1. K3SmAs2S8 [C2/c]: PBEsol volume per atom 27.4 Å³ per atom [experimental value: volume 27.49 Å³/atom (220 K, diffraction)]
2. perovskite RhLaO₃: revPBE volume per atom 13.0 Å³ per atom [experimental value: volume 12.43 Å³/atom (294 K, diffraction)]
3. B2 LuIr [Pm-3m]: OFR2 a 3.319 Å [experimental value: a = 3.33 Å (CsCl type)]
4. cubic Hf3N4 [I-43d]: PBEsol compression modulus 252 GPa [experimental value: bulk modulus 227 GPa (cubic (c-Hf3N4))]
5. braunite Mn₇SiO₁₂: PBEsol rigidity modulus μ of the isotropic aggregate 70.2 GPa, Young's modulus (isotropic average) 186 GPa, isotropic Poisson ratio ν 0.327
6. Ba4Ru3O10 [Cmce]: AM05 Ru spin moment 0.57 μ_B [experimental value: ordered moment 1 μB (for Ru, neutron powder diffraction)]
7. orthoferrite FeSmO₃ [#62]: r2SCANh (remark: 4f moments left out) Fe spin moment 3.92 μ_B [experimental value: ordered moment 3.692 μB (single crystal, for Fe, single-crystal neutron diffraction at 300 K)]
8. rock-salt ScN [Fm-3m]: HSEsol calculated direct band gap 1.88 eV [experimental value: smallest direct gap 2.1 eV (rock-salt)]
9. hcp Gd: r²SCAN Young's modulus (isotropic average) 62.3 GPa, isotropic Poisson ratio ν 0.224, C11 75.6 GPa, C12 26.2 GPa, C13 14.3 GPa, C33 78.4 GPa [experimental value: Young's modulus 54.6 GPa (single crystal, Hill average of measured single-crystal constants), Poisson's ratio 0.259 (polycrystal, 295 K), C11 67.8 GPa (hexagonal, single crystal, 298 K), C12 24.99 GPa (hexagonal, single crystal, 298 K), C13 21.32 GPa (hexagonal, single crystal, 298 K), C33 71.91 GPa (hexagonal, single crystal, 298 K)]
10. wolframite WNiO₄: r2SCAN+U heat of formation -1.94 eV per atom [experimental value: formation enthalpy -270.9 kcal/mol (298 K)]
11. NaCl-type InTe: LAK (remark: the same as its TO mode, since it is a metal in this method) zone-centre longitudinal optic mode frequency 57.5 1/cm
12. gupeiite (Fe₃Si): PBEsol heat of formation -0.36 eV per atom [experimental value: formation enthalpy -94.1 kJ/mol (298 K)]